Simulation summary

* NiNO₂F₆ [Cmmm, No. 65], pressurized to 1.5 GPa: r2SCAN+D3(BJ) (remark: doubtful: two programs disagree under rVV10) unit-cell parameter a 6.204 Å
* Al6N5P [P31m]: DFT (PBEsol) VRH shear modulus G 96.31 GPa, E_Hill 243.5 GPa, single-crystal elastic constant C11 312.4 GPa, single-crystal elastic constant C12 119.5 GPa, single-crystal elastic constant C13 91.99 GPa
* chalcopyrite InAgSe₂ [I4̄2d, No. 122]: DFT (PBEsol) V/N 27 Å^3/atom; vs expt.: volume 27.27 Å³/atom (diffraction)
* Pb₂SiGe₂C [P3m1, No. 156]: r2SCAN meta-GGA density of electronic states g(E) within roughly 0.4 eV on either side of the Fermi level 0.162 states/eV per atom, ω_max(Γ) of the simulation cell 581.7 1/cm
* AgIr₂Mg₃ [P4/mmm, No. 123]: revTPSS density of electronic states g(E) within roughly 0.4 eV on either side of the Fermi level 0.392 states/eV per atom
* Ni₂IrSr₂ [Immm, No. 71]: DFT (PBEsol) min. optical phonon freq. at Γ (imag. as negative) 89.07 1/cm, EPC constant λ 0.195, mean free path of electrons at 300 K 9.338 nm
* Co3Ni [Pm-3m], at 3 GPa: DFT (PBEsol) V/N 10 Å^3/atom
* AlCsSeS [Ama2, No. 40], uniaxial strain ∥ [001]: -0.5%: DFT (PBEsol) V/N 35 Å^3/atom
* rhombohedral CuLaO₃, uniaxial strain ∥ [0001]: +1.2%: AM05 density of electronic states g(E) within roughly 0.2 eV on either side of the Fermi level 0.276 states/eV per atom
* ordered In₀.₅Al₀.₅Sb [R3m, No. 160], (0001) plane strained biaxially by -0.75%: B3PW91 computed bandgap energy 1.4 eV
* Al₂Fe₃Mn [Cmmm, No. 65]: optB86b-vdW+SOC density of electronic states g(E) within roughly 0.4 eV on either side of the Fermi level 1.099 states/eV per atom, largest single-site spin moment (m_max) 1.613 μB, largest single-atom μ_orb (magnitude) 0.006 μB
* MgZn2S2Se [P3m1]: PET-MAD-S 1.6 (machine-learned potential) V/N 22 Å^3/atom
* ZnNiHf₄ [Cmmm, No. 65]: BLYP (remark: doubtful: it includes the strain energy of another functional's geometry) formation enthalpy -0.2 eV atom⁻¹
* AuGaIn₂O₆ [P1̄, No. 2]: HSE06 hybrid DFT V/N 12 Å^3/atom
* Rh2O3(II)-type Ga₂O₃, uniaxial strain ∥ [001]: +2%: DFT (PBEsol) (remark: without LO-TO splitting) highest phonon wavenumber at q = 0 (without LO–TO splitting) 685 1/cm; vs expt.: unstrained Ga2O3 (β, C2/m): highest zone-centre phonon 766.7 cm⁻¹ (298 K, Ag(10), highest Raman-active mode)
* CrInCaF₆ [P312, No. 149], cell parameters taken from CaInVF₆: DFT-LDA magnetic moment 0.3 μB/atom
* Rh₆LiSi₄ [P6̄m2, No. 187]: r2SCAN meta-GGA formation enthalpy -0.8 eV atom⁻¹
* PtPd2 [P-3m1], +3% biaxial strain in the (0001) plane: r2SCAN meta-GGA relative change in the (0001) interplanar spacing -3.019 %
* TiBiS2 [P-6m2], on the lattice of TiBiSe2: DFT-LDA magnetic moment 0.0 μB/atom
* LaYBi [P4/nmm]: DFT-LDA density of electronic states g(E) within roughly 0.4 eV on either side of the Fermi level 1.169 states/eV per atom
* ZrTe2 [R-3m], at 1.5 GPa: rVV10 (remark: without LO-TO splitting) highest phonon wavenumber at q = 0 (without LO–TO splitting) 208 1/cm
* Au₃CaB [P4mm, No. 99]: HSE06 hybrid DFT single-crystal elastic constant C33 186.8 GPa, single-crystal elastic constant C44 1.93 GPa, Poisson's ratio from the Hill-averaged bulk and shear moduli 0.435
* SnZnCs₂ [Cmcm, No. 63]: DFT (PBEsol) computed bandgap energy 0.6 eV
* Rb2MgZnSTe2 [Cm]: DFT (PBEsol) computed Eg (direct) 2.049 eV
* GaAg₂EuGe [I4mm, No. 107]: MACE-MPA-0 (machine-learned potential) formation enthalpy -0.4 eV atom⁻¹
* hexagonal La₂O₃ [P3̄m1, No. 164], shear strain of +3.6% between the [0001] and [112̄0] directions: PET-MAD-S 1.6+D3(BJ) (machine-learned potential) orientation-averaged phonon thermal conductivity at 300 K 3.703 W/(m K), lattice thermal conductivity κ⊥ (normal to c) at 300 K 3.894 W/(m K), c-axis κ_lat at 300 K 3.321 W/(m K), average κL at 300 K (isotopically pure) 3.704 W/(m K)
* KGdO₂ [R3̄m, No. 166]: HSE12s largest single-site spin moment (m_max) 6.963 μB
* SnHgAg₂S₂TeSe [Cm, No. 8]: HISS+SOC V/N 27 Å^3/atom
* SnCd₂GeP₄ [I4̄, No. 82], (100) plane strained biaxially by +2.4%: r2SCAN meta-GGA computed bandgap energy 0.8 eV
* rock-salt BaTe [Fm-3m]: r2SCAN meta-GGA unit-cell parameter a 7.062 Å, density 4.996 g/cm^3, mean nearest-neighbor separation 3.531 Å, mean Te–neighbor distance (6 nearest neighbors) 3.531 Å; vs expt.: a = 7 Å (cF8), density 5.13 g/cm³ (298 K)
* ZrS₂ [R3̄m, No. 166]: rev-vdW-DF2 V/N 23 Å^3/atom
* NbNi [P2₁/m, No. 11], cell parameters taken from NiHf: r2SCAN meta-GGA density of electronic states g(E) within roughly 0.2 eV on either side of the Fermi level 1.081 states/eV per atom, avg. Fermi velocity vF 1.999 10⁵ m/s